MACE-MPA-0 (machine-learned potential) predicts that cubic RuGe (space group F4̄3m) has a mean atomic volume of 20.9 A^3/atom.
DFT-PBEsol gives tetragonal Sr₄As₂O (space group I4/mmm) (uniaxial strain ∥ [110]: +3%) a mean atomic volume of 27.3 A^3/atom.
PW91 predicts that tetragonal SnPbGe₂ (space group P4̄m2) (remark: doubtful: it includes the strain energy of another functional's geometry) has an E_form of 0.16 eV atom⁻¹.
PET-OMat-S (machine-learned potential) gives trigonal Ge₇Si (space group P3m1) a mean atomic volume of 23.4 A^3/atom.
rVV10 gives ReVS2Se2 (space group P3m1) (at 1.5 GPa) a DOS within ~0.2 eV of EF of 0.856 states/eV per atom.
In experiments on unstrained HgSe (F-43m), the volume is 28.15 Å³/atom (diffraction). DFT-PBEsol predicts that cinnabar-type HgSe (space group P3₁21) (biaxial ε∥ = +4.5%, (101̄0) plane) has a mean atomic volume of 26.6 A^3/atom.
DFT-PBE predicts that trigonal CoAl₂ (space group P3̄m1) has a mean atomic volume of 13.6 A^3/atom.
DFT-PBEsol predicts that rhombohedral Zr₃Ta₅C₈ (space group R3̄m) (uniaxial strain ∥ [0001]: +1.6%) has an average transverse strain of -0.399 %.
DFT (LDA) predicts that HfMoSe4 (space group P-6m2) (at 6 GPa) has a N(EF) of 0.248 states/eV per atom.
DFT (LDA) gives trigonal GeBi₃SbTe₇ (space group P3m1) (biaxial ε∥ = -4.5%, (0001) plane) a calculated E_gap of 0.00 eV.
DFT-r2SCAN predicts that hexagonal HfZr₂N₃ (space group P6̄m2) has a DOS within ~0.4 eV of EF of 0.240 states/eV per atom.
CHGNet 0.3.0 (machine-learned potential) gives trigonal MgZn₅Se₆ (space group P3m1) (biaxial ε∥ = +1.6%, (101̄0) plane) an energy difference ΔE with respect to the unstrained lattice of 2.221 meV per atom and an average of the two in-plane principal stresses (tension taken as positive) of 0.998 GPa.
DFT-r2SCAN predicts that trigonal InScAl₂N₄ (space group P3m1) has a calculated E_gap of 2.10 eV.
DFT-PBEsol predicts that rutile VO2 (space group P42/mnm) (+2% uniaxial strain along [001]) has an average transverse strain of -0.577 %.
DFT (LDA) predicts that In2PAs (space group I-42d) (+1.5% uniaxial strain along [001]) has a mean atomic volume of 26.3 A^3/atom.
MS2 predicts that LiFe6SnGe3 (space group R3m) (-0.8% biaxial strain in the (0001) plane) has a DOS within ~0.4 eV of EF of 0.498 states/eV per atom, a spin polarization near the Fermi level of -49.90 % and a largest local magnetic moment (spin contribution) of 1.661 μB.
DFT-PBEsol predicts that Ga3AlN4 (space group Cm) (-2.4% uniaxial strain along [001]) has a distance from N to its farthest first-shell neighbor of 1.957 Å and an average transverse strain of 0.606 %.
DFT-r2SCAN gives trigonal Ti₂TaW₃ (space group P3m1) (biaxial ε∥ = +1.6%, (0001) plane) a relative change in the (0001) interplanar spacing of -1.556 %.
DFT-PBE predicts that a sheet of BSb (+2.4% biaxial strain in its plane) has an energy difference ΔE with respect to the unstrained lattice of 25.18 meV per atom and a mean in-plane stress (σxx + σyy)/2 (negative in compression) of 2.638 N/m.
PET-OMAD-S (machine-learned potential) gives Ag6SiSb (space group Pmm2) an E_form of 0.09 eV atom⁻¹.
DFT-r2SCAN predicts that tetragonal HfWO₄ (space group P4/mmm) (remark: doubtful: it includes the strain energy of another functional's geometry) has an E_form of -2.67 eV atom⁻¹.
r2SCAN+D3(BJ) gives orthorhombic WMo₃S₈ (space group Pmm2) a distance from W to its farthest first-shell neighbor of 2.403 Å.
DFT-PBEsol predicts that WTaSe4 (space group P-6m2) has a DOS within ~0.2 eV of EF of 0.439 states/eV per atom.
DFT-PBE predicts that TiV3O8 (space group Cmmm) has a DOS within ~0.4 eV of EF of 0.479 states/eV per atom, a spin polarization near the Fermi level of 88.88 % and a largest local magnetic moment (spin contribution) of 0.811 μB.
DFT-PBEsol predicts that Ga2Al3As3Sb2 (space group R3m) (+3% biaxial strain in the (11-20) plane, other dimensions held) has an average nearest-neighbor distance of 2.559 Å, a minimum distance from As to its nearest neighbors of 2.512 Å and a distance from As to its farthest first-shell neighbor of 2.586 Å.
Measurements on Sc (P63/mmc) find a volume of 24.97 Å³/atom (diffraction). DFT-PBEsol gives bcc Sc a mean atomic volume of 23.9 A^3/atom.
DFT-r2SCAN gives rhombohedral In₅N₂As₃ (space group R3m) (uniaxial strain ∥ [0001]: +0.8%) an a of 3.977 Å, a unit-cell parameter c of 50.35 Å, a ρ_calc of 5.972 g/cc, an average nearest-neighbor distance of 2.364 Å, a minimum distance from In to its nearest neighbors of 2.164 Å and a distance from In to its farthest first-shell neighbor of 2.664 Å.
DFT-r2SCAN gives GaScAl2O6 (space group Pmma) (Pmma order with 33% unlike pairs) an energy relative to the Imm2 ordering of -2.146 meV per atom.
PBE+SOC predicts that PbSiGe2 (space group Pmm2) (-1.6% uniaxial strain along [100]) has a DOS within ~0.2 eV of EF of 0.088 states/eV per atom.
MACE-MPA-0+D3(BJ) (machine-learned potential) gives rhombohedral LuAlO₃ (space group R3c) (remark: doubtful) a mean atomic volume of 9.8 A^3/atom.
RPBE predicts that Fe3Ge (space group Pm-3m) has a calculated E_gap of 0.00 eV.
In the lab, unstrained ZrTiO4 (zirconium titanate, Zr/Ti disordered, Pbcn) shows a highest zone-centre phonon of 790 cm⁻¹ (powder, Raman spectroscopy). DFT-r2SCAN gives tetragonal ZrTiO₄ (space group I4̄m2) (biaxial ε∥ = -1%, (001) plane) (remark: without LO-TO splitting) an ω_max(Γ) of 683 cm^-1.